Zn<sub>4</sub>Te<sub>2</sub>SSe (No. 5), chemically ordered, C2 by AM05 -> conduction-band effective mass 0.11 m_0
GeSiO<sub>4</sub> (No. 150), (0001) in-plane biaxial strain of +2%, no out-of-plane cell relaxation by r2SCAN -> mean NN distance 1.662 Å, shortest O–neighbor distance in the first coordination shell 1.608 Å, largest O–ligand distance in the first coordination shell 1.745 Å
InAlP<sub>2</sub> (No. 160), under 8 GPa by PBE -> computed E<sub>g</sub>^dir 2.130 eV; vs experimental value: In0.5Al0.5P (zincblende random alloy, F-43m): smallest direct gap 2.6 eV (film, low-temperature optical absorption)
boron trichloride (BCl<sub>3</sub>) (No. 176) by WC -> average volume per atom 24.4 Å3/atom; vs experimental value: volume 26.21 Å³/atom (diffraction)
Mn2PtPd (Pmmm), +1.2% uniaxial strain along [100] by PBE -> magnetic moment per atom 0.00 μ_B/atom
Nb<sub>2</sub>AsP (No. 44) by WC (remark: doubtful) -> DOS within ~0.2 eV of E<sub>F</sub> 0.175 states/eV per atom
alpha-Ti (P63/mmc), -2.4% biaxial strain in the (0001) plane by SevenNet-0 (machine-learned potential) (remark: without LO-TO splitting) -> maximum zone-center phonon frequency (no LO-TO splitting) 81 1/cm
hexagonal close-packed rhodium, under 6 GPa by PET-OMat-S (machine-learned potential) -> average volume per atom 13.8 Å3/atom; vs experimental value: Rh (Fm-3m) at ambient pressure: volume 13.75 Å³/atom (diffraction)
Sb<sub>2</sub>GaN<sub>3</sub> (No. 8) by PBEsol -> reciprocal of the direction-averaged inverse hole effective mass 0.746 m_0
AuSn8Sb (C222) by PW91 -> DOS within ~0.2 eV of E<sub>F</sub> 0.533 states/eV per atom
lead metaantimonate (PbSb<sub>2</sub>O<sub>6</sub>) (No. 162), +1% isotropic strain within the (11-20) plane by PBE -> lattice parameter a 5.398 Å, lattice parameter c 5.523 Å, calculated density 6.572 g/cc, mean NN distance 2.083 Å, shortest Sb–neighbor distance in the first coordination shell 2.015 Å, largest Sb–ligand distance in the first coordination shell 2.024 Å; vs experimental value: unstrained PbSb2O6 (hexagonal, P-31m): a = 5.298, c = 5.375 Å (X-ray diffraction)
SiGe (R-3m), +1.5% uniaxial strain along [0001], other dimensions held by LDA -> mean NN distance 2.375 Å, shortest Si–neighbor distance in the first coordination shell 2.355 Å, largest Si–ligand distance in the first coordination shell 2.395 Å
FeNi (No. 221) by PBEsol -> average volume per atom 11.2 Å3/atom; vs experimental value: FeNi (P4/mmm): volume 11.49 Å³/atom (diffraction)
MgZn3Se4 (Cm) by MACE-MPA-0 (machine-learned potential) -> average volume per atom 24.6 Å3/atom
cubic thallium bromide (No. 221) by GW (G0W0@PBE) -> computed E<sub>g</sub>^dir 3.101 eV; vs experimental value: smallest direct gap 3.02 eV (CsCl structure, 4.2 K, X6+ to X6-)
K (Im-3m) by vdW-DF -> elastic stiffness constant C<sub>44</sub> 4.07 GPa, isotropic Poisson ratio (VRH) 0.324; vs experimental value: C44 1.88 GPa (cubic, single crystal, 295 K), Poisson's ratio 0.35 (bcc)
CuBe4As3 (P-6m2) by PBE+D3(BJ) (remark: doubtful: it includes the strain energy of another functional's geometry) -> formation enthalpy 0.45 eV per atom
Mo<sub>4</sub>SSe<sub>6</sub>Te (No. 6), uniaxial strain ε = +4.5% along [010] by PBE+D3(BJ) -> total energy per atom referenced to zero strain 18.52 meV/atom, uniaxial stress σ (positive in tension) 6.327 GPa
HfSnCl8 (P2) by LDA -> conduction-band effective mass 2.08 m_0
Cu<sub>9</sub>InSnSb (No. 99) by MACE-MPA-0 (machine-learned potential) -> average volume per atom 14.5 Å3/atom
Co3NiGeSi3 (R3) by SevenNet-l3i5 (machine-learned potential) -> lowest q = 0 optical phonon frequency ν<sub>opt</sub> (minus sign if imaginary) 145.5 1/cm
rock-salt thallium iodide by rSCAN (remark: doubtful: it includes the strain energy of another functional's geometry) -> formation enthalpy -0.86 eV per atom; vs experimental value: TlI (Cmcm): formation enthalpy -29.7 kcal/mol, or -0.644 eV/atom (298 K)
Ag<sub>2</sub>AuSn (No. 6) by PBEsol -> DOS within ~0.2 eV of E<sub>F</sub> 0.287 states/eV per atom
anticotunnite cesium selenide, initialized in the P21/c phase by r2SCAN -> calculated density 4.247 g/cc, mean NN distance 3.578 Å, lattice parameter a 8.918 Å, unit-cell parameter b 5.560 Å, lattice parameter c 10.88 Å, smallest separation between any cesium atom and another atom 3.535 Å; vs experimental value: Cs2Se (phase not stated): density 4.39 g/cm³ (pycnometric)